{"compound": "K4HgP2(11-20) slab", "space_group": "R-3m", "system": "8.4 Å slab", "method": "r2SCAN", "electron affinity [eV]": 2.16}
{"compound": "Rb4HCl2Br", "space_group": "P2/m", "system": "neutral Cl vacancy (site 2 of 2), 32-atom cell", "method": "r2SCAN", "theoretical widest gap near the Fermi level [eV]": 2.519, "theoretical gap between filled and empty levels [eV]": 0.726}
{"compound": "VSn2Se6", "space_group": "P-31m", "system": "two-dimensional crystal, 2-layer slab", "method": "LDA", "remark": "doubtful: the cells may differ in a second way, such as a distortion that only some of them made, so their differences needn't come from the stated change", "density of states within about 0.2 eV of the Fermi level [states/eV per atom]": 0.277}
{"compound": "MgGeN2", "space_group": "I-42d", "expt.": "MgGeN2 (Pna21): band gap 4.28 eV (film, optical transmittance)", "method": "r2SCAN", "theoretical widest gap near the Fermi level [eV]": 3.187, "theoretical gap between filled and empty levels [eV]": 3.187}
{"compound": "Cd5Se2STe2", "space_group": "Imm2", "method": "PBEsol", "volume [Å³/atom]": 29.7}
{"compound": "C15 TiCo2", "system": "Pb replacing Co, 1/16 substitution", "method": "r²SCAN+rVV10", "remark": "doubtful: the cells may be in different spin or electronic states, so their differences needn't come from the stated change", "substitution energy [eV]": -0.06}
{"compound": "Zr5S8", "space_group": "C2/m", "system": "neutral Zr-site vacancy (site 2 of 3), 26-atom simulation cell, Zr-rich chemical potentials", "method": "r2SCAN", "formation energy [eV]": 3.77}
{"compound": "PtPd8", "space_group": "I4/mmm", "method": "r2SCAN", "lattice constant a [Å]": 8.289, "lattice constant c [Å]": 3.917}
{"compound": "VSi2O6(001) slab", "space_group": "C2/c", "system": "7.5 Å slab", "method": "r²SCAN+rVV10", "work function [eV]": 7.17}
{"compound": "WSSe", "space_group": "Pnnm", "method": "r²SCAN+D3(BJ)", "remark": "doubtful", "mean electron effective mass [m_e]": 0.50}
{"compound": "MgYCu", "space_group": "C2/m", "system": "Ag replacing Mg, 1/12 substitution", "method": "r2SCAN", "density of states within about 0.4 eV of the Fermi level [states/eV per atom]": 0.664}
{"compound": "SrRu2O6", "space_group": "P-31m", "system": "Mg replacing Ru, x_Mg = 25%", "method": "r2SCAN", "lattice constant a [Å]": 5.236, "lattice constant c [Å]": 5.182, "mean distance from the doped site to its 6 nearest neighbours [Å]": 2.041, "change in volume per atom [%]": 0.085}
{"compound": "K2CaSn2S4", "space_group": "C2/m", "system": "(100) surface, 6.5 Å film", "method": "PET-OMAD-S (machine-learned potential)", "surface energy [J/m2]": 0.35}
{"compound": "TaW2MoN4", "space_group": "P-6m2", "method": "HSE06", "density of states within about 0.2 eV of the Fermi level [states/eV per atom]": 0.289}
{"compound": "RuRhAl12", "space_group": "Amm2", "method": "PBEsol", "density of states within about 0.4 eV of the Fermi level [states/eV per atom]": 0.321}
{"compound": "Sc2SbBi", "space_group": "P63/mmc", "method": "HSE06", "remark": "doubtful", "density of states within about 0.4 eV of the Fermi level [states/eV per atom]": 0.132}
{"compound": "AuBiOS", "space_group": "Cmme", "system": "Sn replacing Bi, 1/8 substitution", "method": "vdW-DF3-opt1", "density of states within about 0.4 eV of the Fermi level [states/eV per atom]": 0.156}
{"compound": "Ta6VC7", "space_group": "R-3m", "system": "Nb replacing Ta (site 3 of 3), x_Nb = 4.17%", "method": "r2SCAN", "remark": "doubtful: the cells may differ in a second way, such as a distortion that only some of them made, so their differences needn't come from the stated change", "density of states within about 0.4 eV of the Fermi level [states/eV per atom]": 0.336}
{"compound": "LaY3In2", "space_group": "Pmc21", "system": "(110) surface, 4.7 Å film", "method": "r2SCAN", "density of states within about 0.2 eV of the Fermi level [states/eV per atom]": 1.033}
{"compound": "BaAgCuSe2", "space_group": "Cmme", "method": "LDA", "volume [Å³/atom]": 22.5}
{"compound": "In8P4As3Sb", "space_group": "P3m1", "system": "S replacing As (site 3 of 3), 1/9 substitution", "method": "r2SCAN", "lattice constant a [Å]": 4.288, "lattice constant c [Å]": 28.06, "mean distance from the doped site to its 4 nearest neighbours [Å]": 2.662, "change in volume per atom [%]": 0.142}
{"compound": "Mo3VS3Se5", "space_group": "P3m1", "system": "Ti replacing Mo (site 1 of 3), 1/9 substitution", "method": "SevenNet-l3i5 (machine-learned potential)", "remark": "doubtful: it includes the strain energy of another functional's geometry", "substitution energy [eV]": -0.81}
{"compound": "LaInAl", "space_group": "P31m", "system": "Sn replacing In, 1/9 substitution", "method": "r2SCAN", "substitution energy [eV]": -0.13}
{"compound": "Hf3Ru2Ir", "space_group": "P4/mmm", "system": "neutral Ru vacancy, 24-atom cell", "method": "PBEsol", "density of states within about 0.4 eV of the Fermi level [states/eV per atom]": 0.482}